Compound; Symmetry; System; Functional; Remark; Result; lab value
InLi2; I4/mmm, tetragonal; with the lattice vectors of Mg2In; optB88-vdW; -; density of states within about 0.2 eV of the Fermi level 0.365 states/eV per atom; -
Ag3Ti; P6_3/mmc, hexagonal; (0001) biaxial strain, ε = -2%; MACE-MPA-0 (machine-learned potential); -; "energy relative to the unstrained cell 7.859 meV/atom; mean in-plane stress, positive in tension -3.841 GPa"; -
VTaN2; P31m, trigonal; -; PBEsol; -; lowest optical phonon at the zone centre (negative if imaginary) 147.0 cm⁻¹; -
HfNb3C4; Cmmm; -; PBEsol; -; resistivity at 300 K 21.7 μΩ cm; -
Sn2Ir; Fm-3m, cubic; -; vdW-DF-cx; -; lowest optical phonon at the zone centre (negative if imaginary) 144.7 cm⁻¹; -
Al6GaAs7; I-4m2, tetragonal; -; PET-OMat-S (machine-learned potential); -; energy of formation -0.46 eV per atom; -
Lu4N3; I4/mmm, tetragonal; with the lattice vectors of Y4N3; PBEsol; -; resistivity at 300 K 42.4 μΩ cm; -
AsGaO2S; P4mm, tetragonal; -; PBEsol; -; volume 14.1 Å³ per atom; -
ordered AlP0.5As0.5; P3m1, trigonal; (0001) biaxial strain, ε = +1.2%; PBEsol; -; volume 22.1 Å³ per atom; -
Co3Fe2Mn; P4/mmm, tetragonal; (110) biaxial strain, ε = +2.4%; PBEsol+DMFT; -; "largest lasting moment of a d shell in the paramagnet 3.504 μB; largest instantaneous moment of a d shell 3.674 μB"; -
Na2AuPO4; I-42m; -; MACE-MPA-0 (machine-learned potential); -; energy of formation -1.80 eV per atom; -
FeSi2; Fm-3m; +1% biaxial strain in the (111) plane, other dimensions held; r²SCAN+rVV10; -; "density of states within about 0.2 eV of the Fermi level 0.857 states/eV per atom; mean Fermi velocity 4.188 10⁵ m/s; energy relative to the unstrained cell 3.177 meV/atom; mean in-plane stress, positive in tension 4.041 GPa"; -
ScInRb2S4; P2/m, monoclinic; -; PBEsol; -; volume 24.2 Å³ per atom; -
KAsF6 (potassium hexafluoroarsenate); R-3, rhombohedral; uniaxially strained by -3% along [0001]; r2SCAN; without LO-TO splitting; top optical phonon 680 cm⁻¹; unstrained KAsF6 (R-3): highest zone-centre phonon 703 cm⁻¹ (powder, infrared absorption)
TiTaCuC; R3m; -; TM; -; "density of states within about 0.2 eV of the Fermi level 0.506 states/eV per atom; mean Fermi velocity 2.484 10⁵ m/s"; -
ordered CsSnBrCl1.5I0.5; Amm2, orthorhombic; -; EV93; -; hole mass (harmonic mean over directions) 0.194 m_e; -
PbGe12Si3; P3m1, trigonal; -; GFN1-xTB (tight binding); -; bulk modulus 66 GPa; -
Hg3Te2Cl2; I2_13, cubic; -; PBEsol; without LO-TO splitting; top optical phonon 182 cm⁻¹; -
Al2CO (aluminum monoxycarbide); P-4m2, tetragonal; -; r2SCAN; -; "lowest optical phonon at the zone centre (negative if imaginary) 310.2 cm⁻¹; mean lattice thermal conductivity at 300 K 52.83 W/(m K); lattice thermal conductivity across the c axis at 300 K 60.05 W/(m K); lattice thermal conductivity along the c axis at 300 K 38.39 W/(m K); mean lattice thermal conductivity at 300 K with a single isotope of each element 52.95 W/(m K)"; -
Pb2CuAs3; Cc, monoclinic; -; MACE-MPA-0 (machine-learned potential); -; bulk modulus 50 GPa; -
K2GaF5; P4/mmm; -; r2SCAN; -; "lowest optical phonon at the zone centre (negative if imaginary) 75.25 cm⁻¹; mean electronic relative permittivity 1.879; long-wavelength refractive index (mean over directions) 1.371; birefringence (extraordinary less ordinary index) 0.026"; -
Zn7CaO8; P3m1, trigonal; (10-10) biaxial strain, ε = +0.75%; PBE0; -; theoretical smallest direct gap 3.467 eV; -
ordered Rb2NaAs0.5P0.5; P-6m2, hexagonal; with the lattice vectors of K4Na2AsP; r2SCAN; without LO-TO splitting; top optical phonon 191 cm⁻¹; -
Mg2SrBa2As4; C2/m, monoclinic; -; PBEsol; -; bulk modulus 43 GPa; -
Ga2O3; Pnma; -; PBEsol; -; long-wavelength refractive index (mean over directions) 1.958; Ga2O3 (β, C2/m): refractive index 1.89
Ge3Si2C3; Fmm2, orthorhombic; -; PET-MAD-S 1.6 (machine-learned potential); -; energy of formation 0.32 eV per atom; -
VW; Cmmm; -; r2SCAN; -; resistivity at 300 K 8.9 μΩ cm; -
Sr2Ga3Al5; P-4m2; -; r²SCAN+rVV10; -; energy of formation -0.37 eV per atom; -
Au4Ti; I4/m, tetragonal; -; HSE06; doubtful: the average over energy may be far from the value at the Fermi level itself, and can even change the other way; density of states within about 0.2 eV of the Fermi level 0.337 states/eV per atom; -
PtNiCo2Zr8; P422, tetragonal; -; HSE03; -; volume 18.7 Å³ per atom; -
Ag2CuIr3Sc6; Immm, orthorhombic; -; r2SCAN; -; energy of formation -0.73 eV per atom; -
AlLaCO; P6_3mc, hexagonal; -; HSE06; -; theoretical band gap 2.02 eV; -